Simulation summary

Calculations on D022 NbAl3 in I4/mmm with LDA yield a D(E) averaged from about 0.4 eV below to about 0.4 eV above E_F of 0.180 states/eV per atom.

With N12, we obtain for Mg2N3P in Cmc21, #36 a computed largest spacing between adjacent energy levels near the Fermi level of 3.796 eV and a computed gap between the highest occupied and lowest unoccupied levels of 3.796 eV. Experiment gives it a band gap of 5.0 eV (powder, diffuse reflectance).

With r²SCAN, we obtain for MnNi3 in P63/mmc a V/N of 11 Å^3/atom. Measurements on MnNi3 (Pm-3m) find a volume of 11.60 Å³/atom (diffraction).

Calculations on Ga_B in AlBIn2Sb4 in Pmm2, #25 (1/4 substitution) with LDA (remark: doubtful: it includes the strain energy of another functional's geometry) yield a substitution energy E_sub of -2.1 eV.

Calculations on neutral V_Se (site 2 of 3) in Mo2S5Se3Ta2 in P3m1, #156 (relative to the pure elements, supercell of 48 atoms) with HSE06+D3(BJ) (remark: doubtful: it includes the strain energy of another functional's geometry) yield a defect formation energy of 3.8 eV.

Calculations on a (10-10) slab of Al3Mg3RhSi2 in P-62m, #189 (17.4 Å thick film) with HISS yield a D(E) averaged from about 0.2 eV below to about 0.2 eV above E_F of 0.275 states/eV per atom.

Calculations on Hf4SeS3Te4 in Cm with PET-MAD-S 1.6 (machine-learned potential) (remark: doubtful: it includes the strain energy of another functional's geometry) yield a heat of formation of -1.4 eV/atom.

With r²SCAN, we obtain for Ni_Pt in Al3PtTaTi in Amm2, #38 (1/6 substitution) a lattice parameter a of 3.885 Å, a lattice parameter b of 3.870 Å, a c-axis length of 12.36 Å, an average distance from the dopant site to its 12 nearest neighbors of 2.765 Å and an atomic volume change ΔΩ/Ω_0 of -0.681 %.

With PET-MAD-S 1.6 (machine-learned potential), we obtain for a (101) slab of ThCr2Si2-type As2BaRh2 in I4/mmm, #139 (7.7 Å thick film) an E_surf of 0.9 J m-2.

With r2SCAN+rVV10, we obtain for Hg8TaZr7 in Fmmm, #69 (small pair separation) (remark: doubtful: it includes the strain energy of another functional's geometry) a defect–defect interaction energy (negative if attractive) of -0.050 eV.

Calculations on C8Ga3Hf12Si in P31m, #157 (small pair separation) with r²SCAN yield a D(E) averaged from about 0.4 eV below to about 0.4 eV above E_F of 0.217 states/eV per atom and a defect–defect interaction energy (negative if attractive) of -0.505 eV.

Calculations on KLaHf2O6 in C2/m with r2SCAN-L yield a V/N of 19 Å^3/atom.

Calculations on a (11-20) slab of AsGa2InN2 in P3m1, #156 (3.6 Å thick film) with HSE06 yield an electron affinity (EA) of 3.2 eV.

With vdW-DF3-opt1, we obtain for Cd_Mg in B2Mg2Rh5Zn in P4/mbm, #127 (1/8 substitution) (remark: doubtful: it includes the strain energy of another functional's geometry) a substitution energy E_sub of 1.1 eV.

With r²SCAN, we obtain for the (010) surface of Hf2CoSn in P21/m (7.2 Å film) an E_surf of 1.8 J m-2.

Calculations on Sb3Se2Te2 in C2/m, #12 with MACE-MPA-0 (machine-learned potential) yield a heat of formation of -0.2 eV/atom.

With MACE-MPA-0 (machine-learned potential), we obtain for BaCaSb in P4/nmm, #129 a bulk modulus B of 25 GPa.

Calculations on a (11-20) slab of AuCsF6 in R-3m, #166 (16.1 Å thick film) with r²SCAN yield a computed lowest direct band-gap energy E_dir of 2.847 eV.

Calculations on the (10-10) surface of TaNiGa in P-62m (5.4 Å film) with PBEsol yield a D(E) averaged from about 0.2 eV below to about 0.2 eV above E_F of 1.029 states/eV per atom.

Calculations on Cd substituting for Ga in AuCu2GaTe4 in I-42m (1 in 4) with TM (remark: doubtful: it includes the strain energy of another functional's geometry) yield a substitution energy E_sub of 0.6 eV.

With HSE06, we obtain for a (001) slab of CuPt in I41/amd, #141 (20.9 Å thick film) a computed E_g of 0.0 eV.

Calculations on neutral V_Al (next to 6 Al, 4 Ti and 2 Zr) in Al5Ti2Zr in C2/m, #12 (32 atoms/cell) with HSE12 yield a D(E) averaged from about 0.4 eV below to about 0.4 eV above E_F of 0.361 states/eV per atom.

Calculations on Al5W in P6322, #182 with HSEsol yield a D(E) averaged from about 0.4 eV below to about 0.4 eV above E_F of 0.136 states/eV per atom.

Calculations on ZrSe in Cmcm with PBEsol yield a heat of formation of -1.4 eV/atom.

With evGW0@PBEsol, we obtain for a (10-10) slab of SrTe in P63/mmc, #194 (8.0 Å thick film) a computed lowest direct band-gap energy E_dir of 4.069 eV. As measured, bulk SrTe (Fm-3m) has a smallest direct gap of 3.6 eV (optical spectroscopy).

Calculations on an atomically thin sheet of InSb2Se in R3m, #160 (2L) with r2SCAN+D3(BJ) yield a D(E) averaged from about 0.2 eV below to about 0.2 eV above E_F of 0.357 states/eV per atom.

Calculations on a (0001) slab of C40 NbSi2 in P6222, #180 (11.0 Å thick film) with r²SCAN yield an average nearest-neighbor distance ⟨d_NN⟩ of 2.578 Å, a film thickness (nucleus to nucleus) of 8.839 Å and a minimum distance between any two atoms of 2.551 Å.

With WC, we obtain for the (110) surface of ZrRhAs in F-43m (10.7 Å film) (remark: doubtful: it includes the strain energy of another functional's geometry) an E_surf of 1.9 J m-2.

Calculations on neutral H_i in N2SbU2 in I4/mmm, #139 (25 atoms/cell) with r²SCAN yield a D(E) averaged from about 0.4 eV below to about 0.4 eV above E_F of 0.732 states/eV per atom, a spin polarization P close to the Fermi level of 92.25 %, a net μ_spin per cell of 14 μ_B and a highest spin moment of any atom of 1.612 μ_B.

With PBEsol, we obtain for Am4AsP3 in Pm-3m a bulk modulus B of 81 GPa.

Calculations on neutral C_i in CoFe6 in R-3m, #166 (28 atoms/cell) with HSE06 yield a D(E) averaged from about 0.4 eV below to about 0.4 eV above E_F of 0.310 states/eV per atom, a spin polarization P close to the Fermi level of -36.64 %, a net μ_spin per cell of 72.13 μ_B and a highest spin moment of any atom of 3.054 μ_B.

Calculations on a (110) slab of SbSc2Te in P4/mmm, #123 (11.6 Å thick film) with r²SCAN yield a D(E) averaged from about 0.2 eV below to about 0.2 eV above E_F of 0.557 states/eV per atom.